{"formula": "monoclinic iron vanadate", "sg": "Cc", "observed": "FeVO4 (Cmcm): volume = 11.86 Å³/atom (diffraction)", "xc": "r2SCANh", "volume [Å³/atom]": 10}
{"formula": "YMnNiGe2", "sg": "P4/nmm", "xc": "DFT-r2SCAN", "volume [Å³/atom]": 17}
{"formula": "Sr2ErRuO6", "sg": "P21/c", "observed": "volume = 13.54 Å³/atom (diffraction)", "xc": "DFT-r2SCAN", "volume [Å³/atom]": 14}
{"formula": "rhombohedral LiO₃Ru", "sg": "R3̄", "xc": "DFT-r2SCAN", "volume [Å³/atom]": 11}